Calculated properties

crystal  space group  system  theory  remark  result  measured
Tl  P63/mmc  -  PBE  -  elastic Debye temperature 74.52 K  Debye temperature 100 K (hexagonal)
Al8Y3La  I-42d, tetragonal  -  PET-OMat-S (machine-learned potential)  -  shear modulus (Hill average) 55.18 GPa; Young's modulus (Hill average) 131.9 GPa; highest zone-centre vibration of the computed cell 365.2 cm⁻¹; energy relative to the P-4m2 order -0.275 meV/atom; Poisson's ratio (Hill average) 0.195; longitudinal speed of sound in a polycrystal 5.957 km/s  -
Mo7WN8  P3m1, trigonal  -  PBE  doubtful: it includes the strain energy of another functional's geometry  formation energy -0.4 eV/atom  -
MnP-type NiSi  Pnma  -  PBE  -  volume 12 Å³/atom  volume 12.15 Å³/atom (diffraction)
Al3Cu3Co  R3m, rhombohedral  +2.4% biaxial strain in the (0001) plane  LDA  -  density of states within about 0.2 eV of the Fermi level 0.519 states/eV per atom; spin polarisation near the Fermi level -11.57 %; largest spin moment on one atom 0.478 μB  -
Al8BC5  R-3m  +0.8% uniaxial strain along [0001]  PBEsol  -  calculated band gap 0.0 eV  -
Bi2TlRbO4  C2, monoclinic  -2% uniaxial strain along [100]  HSE06@PBE  -  calculated smallest direct gap 3.283 eV  -
GeSc2Te4  -  2D slab, +2.4% uniaxial strain along a shortest lattice vector  HSE06  -  calculated smallest direct gap 1.607 eV  -
Ti6CN5  P2/m, monoclinic  +1.6% biaxial strain in the (001) plane  PBEsol  -  longest distance from N to its first shell of neighbours 2.148 Å; strain normal to the (001) plane -1.008 %  -
Sn3HfO8  I-42m, tetragonal  at 10 GPa  r2SCAN  -  volume 11 Å³/atom  -
ScLuLa2O6  P-6m2, hexagonal  -  PBEsol  -  calculated band gap 3.1 eV  -
AlNbO4  Cmmm  +2% uniaxial strain along [001]  LDA  -  lattice constant a 6.324 Å; lattice constant b 6.383 Å; lattice constant c 3.020 Å; density 5.010 g/cm³; mean distance to the nearest neighbour 1.923 Å; shortest distance from Nb to its first shell of neighbours 1.948 Å  -
SnPbCu2Se5  P3m1, trigonal  -  rev-vdW-DF2  -  density 6.996 g/cm³; mean distance to the nearest neighbour 2.643 Å; lattice constant a 3.869 Å; lattice constant c 15.52 Å; mean distance from the Se site to its first shell of neighbours 2.652 Å  -
Zr2SnPtS8  C2/m  -  GFN1-xTB (tight binding)  -  calculated band gap 0.3 eV  -
HfZr  P-6m2  at 1.5 GPa  PBE  -  density of states within about 0.2 eV of the Fermi level 0.902 states/eV per atom; mean Fermi velocity 3.100 10⁵ m/s  -
Si3C2Ge  Imm2, orthorhombic  -  r2SCAN+rVV10  doubtful: it includes the strain energy of another functional's geometry  formation energy 0.1 eV/atom  -
cesium strontium iodide  Cm, monoclinic  -  WC  -  calculated band gap 3.7 eV  -
Ce2GdO3  P-3m1  -  PBEsol  -  bulk modulus 161 GPa  -
SiGe  P-3m1  -  PET-MAD-S 1.6 (machine-learned potential)  -  volume 21 Å³/atom  -
Cd3F2Br4  I4/mmm, tetragonal  -  PET-OMat-S (machine-learned potential)  -  volume 32 Å³/atom  -
monoclinic trinickel tetraselenide  -  +1.5% biaxial strain in the (010) plane  BLYP  -  volume 19 Å³/atom  unstrained Ni3Se4 (C2/m): volume 16.79 Å³/atom (diffraction)
dimanganese antimonide  P4/nmm, tetragonal  -  PBE  not the ground state  magnetic moment 1.8 μB/atom  saturation moment per atom 0.627 μB (0 K, absolute saturation)
Mo3ReS8  Imm2  -  GFN1-xTB (tight binding)  doubtful: it relaxed to a cell whose proportions differ from the given one's by over 8%  volume 18 Å³/atom  -
Ni6PtMn  P4/mmm, tetragonal  -  PBE  -  formation energy -0.1 eV/atom  -
rock-salt RbCl  Fm-3m  -  r2SCAN  -  density 2.780 g/cm³; mean distance to the nearest neighbour 3.305 Å; lattice constant a 6.611 Å; mean distance from the Rb site to its 6 nearest neighbours 3.305 Å  density 2.76 g/cm³ (cubic, 298 K), a = 6.54 Å (rock salt, 298 K)
Sn4Ag3Pt  P2/m, monoclinic  -  PBEsol  -  volume 22 Å³/atom  -
NiMoGe4  R-3m, rhombohedral  -  r2SCAN  -  density 7.518 g/cm³; mean distance to the nearest neighbour 2.470 Å; lattice constant a 3.877 Å; lattice constant c 22.66 Å; mean distance from the Mo site to its 8 nearest neighbours 2.654 Å  -
tellurium(II) bromide  P4_2/mnm, tetragonal  at 4 GPa  LDA  doubtful: the gap is so narrow that the bands may be crossed or inverted  calculated band gap 0.0 eV  -
BiNbLi2O6  R3, rhombohedral  -  MACE-MPA-0 (machine-learned potential)  -  volume 12 Å³/atom  -
Al2Ga3InN6  Cm, monoclinic  -  PBEsol  doubtful: it includes the strain energy of another functional's geometry  formation energy -0.8 eV/atom  -
AlInB2N4  Pm, monoclinic  -  PBE  -  lowest optical phonon at the zone centre (negative if imaginary) 87.12 cm⁻¹  -
Mg5Cd3S8  P222  +1% uniaxial strain along [100], other dimensions held  PBEsol  -  energy relative to the unstrained cell 0.403 meV/atom; uniaxial stress, positive in tension 0.710 GPa  -